First-principles data

wurtzite AlAs, [1-100] axis strained uniaxially by -0.75% by LDA → frequency of the lowest Γ-point optical mode (negative values denote imaginary frequencies) 67.31 cm⁻¹, average high-frequency dielectric constant 9.460, mean long-wavelength refractive index 3.076; vs experiment: unstrained AlAs (phase not stated): electronic permittivity = 8.16 (printed as refractive index squared); unstrained AlAs (zincblende, F-43m): refractive index = 3.2 (298 K)
wurtzite SiGe (space group P63mc) by PW91 → mean atomic volume 22.1 Å^3/atom
Ta2O5 (space group Cmmm, No. 65), [100] axis strained uniaxially by +3% by PBEsol → mean atomic volume 14.0 Å^3/atom; vs experiment: unstrained Ta2O5 (Pmmm): volume = 12.73 Å³/atom (diffraction)
Hf3ZrO8 (space group C2/m, No. 12), -3% (001) biaxial strain, out-of-plane dimension fixed by PBE → hole conductivity effective mass (directional harmonic mean) 2.423 m₀, E_strained − E_unstrained 37.50 meV/atom, ⟨σ_∥⟩ (tension positive) -16.14 GPa
Cu2PbO2 (space group C2/c, No. 15), (001) in-plane biaxial strain of -1.5% by PBE → E_strained − E_unstrained 1.934 meV/atom, ⟨σ_∥⟩ (tension positive) -0.936 GPa
FeAu3 (space group Pm-3m, No. 221) by PBE (remark: not the ground state) → average DOS within approximately ±0.2 eV of the Fermi level 1.412 states/eV per atom, spin polarization near the Fermi level -78.72 %, largest local spin magnetic moment μ_spin 3.016 μB; vs experiment: FeAu3 (alloy, Fm-3m): ordered moment = 3 μB (for Fe, SQUID magnetometry)
MnCoNi2 (space group Pmmm, No. 47), [010] axis strained uniaxially by +0.75% by PET-OMat-S (machine-learned potential) → E_strained − E_unstrained 0.225 meV/atom, uniaxial stress (tension positive) 0.898 GPa
Bi2S3, free-standing 2D crystal, isotropic in-plane strain of +1% by PBEsol → ionization potential 5.94 eV
TaMoIr2 (space group P4/mmm) by MACE-MPA-0 (machine-learned potential) → formation energy from the elements -0.42 eV per atom
D022 TiAl3 (space group I4/mmm, No. 139) by EAM (force field) (remark: doubtful: it relaxed to a cell whose proportions differ from the given one's by over 8%) → C44 62.21 GPa, Voigt-Reuss-Hill Poisson ratio ν_VRH 0.309, longitudinal acoustic velocity (polycrystalline average) 7.499 km/s, v_t (polycrystal) 3.939 km/s, θ_D^el 513.3 K; vs experiment: C44 = 92 GPa (tetragonal, single crystal), Poisson's ratio = 0.16 (single crystal), Debye temperature = 681 K (single crystal, 295 K, from elastic constants, ultrasonic velocities)
Zn4TeSe3 (space group P-43m, No. 215) by PBEsol+D3(BJ) → formation energy from the elements -0.52 eV per atom
W4SSe7 (space group P3m1, No. 156), (0001) in-plane biaxial strain of -1.2% by PBE+D3(BJ) → mean atomic volume 19.2 Å^3/atom
Fe2PtPd3Ni2 (space group Amm2, No. 38) by PET-OMat-S (machine-learned potential) → mean atomic volume 13.6 Å^3/atom
LaLuCO (space group R3m, No. 160) by PW91 (remark: doubtful: it includes the strain energy of another functional's geometry) → formation energy from the elements -1.58 eV per atom
3C-Ag, 5 GPa by PBE → lattice parameter a 4.081 Å, ρ_calc 10.54 g/cc, avg. NN distance r_NN 2.885 Å, shortest Ag nearest-neighbour distance 2.885 Å, distance from Ag to its farthest first-shell neighbor 2.885 Å, (V − V_0)/V_0 -4.745 %; vs experiment: Ag (cubic, Fm-3m) at ambient pressure: density = 10.49 g/cm³; Ag (fcc, Fm-3m) at ambient pressure: a = 4.085 Å
Sn2P (space group I41/amd) by PBEsol → ρ_calc 6.502 g/cc, avg. NN distance r_NN 2.755 Å, lattice parameter a 5.490 Å, cell parameter along the c axis 9.097 Å, ⟨d⟩ from the P site to its 6 NNs 2.776 Å